Calculated properties

crystal & space group & theory & remark & result & measured \\
\hline
Ag$_2$HgGeTeS$_3$ & Cm & HSE06 & - & calculated min. direct gap 0.88 eV; calculated E$_g$ (with SOC) 0.80 eV & - \\
Ba4Sb2O9 & P63/m & HSE06 & - & calculated min. direct gap 4.99 eV; calculated E$_g$ (with SOC) 4.90 eV & - \\
magnesium gallium telluride MgGa$_2$Te$_4$ & I$\bar{4}$ & HSE06 & - & calculated min. direct gap 2.44 eV & - \\
magnesium beryllium telluride MgBe$_2$Te$_3$ & Cmc2$_1$ & HSE06 & - & calculated min. direct gap 3.35 eV; calculated E$_g$ (with SOC) 2.85 eV & - \\
alpha-CuGaO$_2$ & - & HSE06 & - & calculated min. direct gap 3.79 eV; calculated E$_g$ (with SOC) 2.42 eV & band gap 2.55 eV (powder, optical absorption); CuGaO2 (Pna21): optical gap 1.47 eV (at an unstated temperature, by diffuse reflectance, on a powder) \\
BaAlBO4 & Cm & HSE06 & - & calculated min. direct gap 6.10 eV; calculated E$_g$ (with SOC) 6.06 eV & - \\
sodium mercury oxide Na$_2$HgO$_2$ & I4/mmm & HSE06 & - & calculated min. direct gap 3.15 eV; calculated E$_g$ (with SOC) 3.00 eV; crystal density 5.92 g/cc; decomposition energy ΔE$_d$ (compound minus competing phases) -134 meV per atom & - \\
Mg2CdZn2Se5 & I-4m2 & r²SCAN+rVV10 & - & calculated min. direct gap 1.96 eV & - \\
sulvanite-type Cu$_3$VTe$_4$ & - & HSE06 & - & calculated min. direct gap 1.35 eV; calculated E$_g$ (with SOC) 1.05 eV & - \\
yttrium copper scandium telluride YCu$_2$ScTe$_4$ & P2/m & HSE06 & - & calculated min. direct gap 1.15 eV & - \\
Rb2TiSi3O9 & P63/m & HSE06 & - & calculated min. direct gap 5.10 eV & - \\
actinium gallium oxide AcGaO$_3$ & Pm$\bar{3}$m & HSE06 & - & calculated min. direct gap 5.04 eV; calculated E$_g$ (with SOC) 4.88 eV & - \\
ThB$_2$O$_5$ & C2/c & HSE06 & - & calculated min. direct gap 7.02 eV & - \\
K$_2$GeOS$_2$ & Cmc2$_1$ & HSE06 & - & calculated min. direct gap 3.68 eV & - \\
Pb$_6$GeO$_8$ & P6$_3$mc & HSE06 & - & calculated min. direct gap 3.40 eV; calculated E$_g$ (with SOC) 3.30 eV & - \\
barium neodymium sulfide BaNd$_2$S$_4$ & Pnma & r²SCAN+rVV10 & 4f levels left out & calculated min. direct gap 1.94 eV & - \\
Pb$_2$SiO$_6$ & C2/c & HSE06 & - & calculated min. direct gap 1.54 eV & - \\
Ba2Bi2O5 & P21/c & HSE06 & - & calculated min. direct gap 2.95 eV; calculated E$_g$ (with SOC) 2.70 eV & - \\
Bi4P2Te3 & P-3m1 & HSE06 & - & calculated min. direct gap 0.39 eV; calculated E$_g$ (with SOC) 0.06 eV & - \\
lanthanum yttrium telluride LaYTe$_3$ & Cmcm & HSE06 & - & calculated min. direct gap 1.08 eV; crystal density 6.00 g/cc; decomposition energy ΔE$_d$ (compound minus competing phases) 12 meV per atom & - \\
GeNb$_2$O$_6$ & C2/c & HSE06 & - & calculated min. direct gap 2.82 eV & - \\
CsGaP & Immm & HSE06 & - & calculated min. direct gap 1.17 eV; calculated E$_g$ (with SOC) 0.26 eV & - \\
Cd$_3$Te$_2$Se & Cc & HSE06 & - & calculated min. direct gap 1.47 eV & - \\
magnesium mercury zinc selenide Mg$_2$HgZn$_2$Se$_5$ & I$\bar{4}$m2 & HSE06 & - & calculated min. direct gap 1.92 eV; calculated E$_g$ (with SOC) 1.81 eV & - \\